* zinc-blende ZnSe (F-43m), +1% biaxial strain in the (001) plane: PBE energy relative to the unstrained cell 0.997 meV/atom, mean in-plane stress, positive in tension 0.717 GPa
* 3C-SiC, -3.6% biaxial strain in the (001) plane: LDA volume 9.6 Å³/atom; vs experiment: unstrained SiC (F-43m): volume = 10.35 Å³/atom (diffraction)
* Ga2CoRu (P4/mmm): PBEsol bulk modulus 213 GPa
* AuCu3-type Pd3Lu: PBEsol lowest optical phonon at the zone centre (negative if imaginary) 116.9 cm⁻¹, electron-phonon coupling constant λ 0.216, electrons' mean free path at 300 K 17.33 nm
* Cd2AgAu (Fm-3m): PBEsol bulk modulus 108 GPa
* TaTiSi2 (P4/mmm): PBEsol resistivity times mean free path, ρλ (mean over directions) 11.51 10⁻¹⁶ Ω m², resistivity times mean free path, ρλ (in the basal plane) 11.58 10⁻¹⁶ Ω m², resistivity times mean free path, ρλ (along c) 11.38 10⁻¹⁶ Ω m², Poisson's ratio (Hill average) 0.348
* CaCN2 (R-3m), at 8 GPa: r2SCAN mean electron effective mass 0.74 m_e
* rock-salt CdO: PBEsol longitudinal speed of sound in a polycrystal 5.090 km/s, transverse speed of sound in a polycrystal 2.451 km/s, elastic Debye temperature 348.5 K; vs experiment: Debye temperature = 415 K (cubic)
* WAlCN (P3m1): r2SCAN lattice constant a 3.111 Å, lattice constant c 5.640 Å, density 8.320 g/cm³, mean distance to the nearest neighbour 1.956 Å
* zinc-blende AlP (F-43m), +3.6% shear strain between [110] and [001]: PBEsol+D3(BJ) calculated smallest direct gap 3.101 eV; vs experiment: unstrained AlP (zincblende, F-43m): smallest direct gap = 3.62 eV (300 K, excitonic gap, photoluminescence)
* altaite (PbTe): PBE0@PBE calculated band gap 1.52 eV; vs experiment: band gap = 0.32 eV (direct)
* GaBP2 (P-4m2), +1% biaxial strain in the (001) plane: AM05 energy relative to the unstrained cell 2.064 meV/atom, mean in-plane stress, positive in tension 2.152 GPa